Calculated properties

* brookite TiO2 (Pbca), +1.6% biaxial strain in the (010) plane: rigid-ion Morse (force field) average volume per atom 11.0 Å^3/atom; vs experiment: unstrained TiO2 (Pbca): volume = 10.72 Å³/atom (diffraction)
* In2GaSb3 (Imm2): DFT (PBEsol) average volume per atom 32.5 Å^3/atom
* rhombohedral HgCdSTe (R3m), at 2 GPa: r2SCAN meta-GGA average volume per atom 29.4 Å^3/atom
* tetragonal Cu2PtNiAl4 (P4/mmm): DFT (PBEsol) average volume per atom 13.0 Å^3/atom
* tetragonal NaGdTi2O6 (I-42m): DFT (PBEsol) average volume per atom 11.0 Å^3/atom
* trigonal GeBi2Sb2Te7 (P3m1), +0.5% biaxial strain in the (0001) plane: rev-vdW-DF2 average volume per atom 32.6 Å^3/atom
* rhombohedral NiAl (R-3m), +1.6% biaxial strain in the (0001) plane: DFT-LDA average volume per atom 12.1 Å^3/atom; vs experiment: unstrained NiAl (Pm-3m): volume = 11.96 Å³/atom (diffraction)
* InGaSe2 (P-6m2): PBE+D3(BJ) average volume per atom 26.8 Å^3/atom